First-principles data

compound  symmetry  system  theory  remark  calculated VBM–CBM gap [eV]  measured
AgInAt4  I-4  (001)-plane biaxial strain: +1.6%  r²SCAN0+SOC  -  2.14  -
AuCuGa2Se4  I-4  cell parameters taken from AuCuIn2Se4  HSE  -  0.53  -
ordered W0.5Mo0.5O2  Cmmm  uniaxial strain ε = -0.75% along [001]  HSE  -  0.00  -
ScInAl2N4  P2/m  P = 6 GPa  WC  -  1.82  -
Ga4PAs2Sb  I-4  -  TM  -  0.67  -
ordered Sn0.5Ge0.5  P-3m1  biaxially strained by +1.6% in the (0001) plane, cell otherwise fixed  HSE  -  0.00  -
Ba2ZnGe  Amm2  on the lattice of Ba2SnGe  PBEsol+D3(BJ)  -  0.00  -
3R-WS2  R3m  -2.4% uniaxial strain along [1-100], other dimensions held  HSE06+D3  -  1.74  unstrained WS2 (3R, R3m): optical gap = 2.07 eV
Ga5AlP2As4  R3  under uniaxial strain of +3.6% in the [1-100] direction, other dimensions fixed  r²SCAN+D3(BJ)  -  0.92  -
monoclinic As2Te3  -  (001)-plane biaxial strain: -2%  DD-r²SCANH  -  0.46  unstrained As2Te3 (C2/m): band gap = 1.0 eV (298 K)
Cu2TeI6  R-3  -  RS-DDH  -  2.10  -
Rh2In2Sn  P-3m1  -  LDA  -  0.00  -
Rb2PdO2  Immm  -  GGA-PBEsol  -  1.14  -
HfRuAl2  F-43m  -  PBEsol+DMFT  -  0.00  -
Sc2Ti2O7  C2/m  -  PBE0  -  6.19  -
La2YMoO6  P1  -  r²SCAN  not the ground state  1.42  -
Cs6OTe2  P-3m1  -  GW (G0W0 from PBEsol)  -  2.69  -
LaBr2  R3m  -  HSE06+D3(BJ)  -  0.00  -
K2PdSe2  Immm  cell parameters taken from K2PdS2  HSE06@PBE  -  1.55  -
cubic BAs  F-43m  -3% uniaxial strain along [001]  HSE  -  1.22  unstrained BAs (zincblende, F-43m): band gap = 1.83 eV (single crystal, UV-Vis transmission)
Y7ScO4  C2  -  HSE  -  0.00  -
NaYAs2O7  C2  uniaxial strain ε = -2% along [100]  HSE  -  5.87  -
Mg2CdZnTe4  Cm  under uniaxial strain of +1.5% in the [010] direction, other dimensions fixed  HSE  -  2.27  -
SrHfN2  R-3m  cell parameters taken from CaHfN2  HSE  -  1.07  -
YRu2Sb2  I4/mmm  -  HSE  -  0.00  -
NiCuZnAl  F-43m  -  r²SCAN+rVV10  -  0.00  -
YZnAsO  P4/nmm  on the lattice of LaZnAsO  DD-PBE0  -  1.60  unstrained YZnAsO (P4/nmm): band gap = 1.9 eV (optical)
NaCuAl2O4  R-3m  SL with (m, n) = (1, 1)  HSE  -  3.25  -
W2GaC  P6_3/mmc  -  revTPSS  -  0.00  -
CaBi2SnO6  R3  uniaxial strain ε = +0.5% along [11-20]  HSE12  -  4.73  -
TaNbVN3  Amm2  -  vdW-DF-cx  -  0.00  -
B4PAsSb2  R3m  uniaxial strain ε = -1% along [11-20]  DSH  -  0.95  -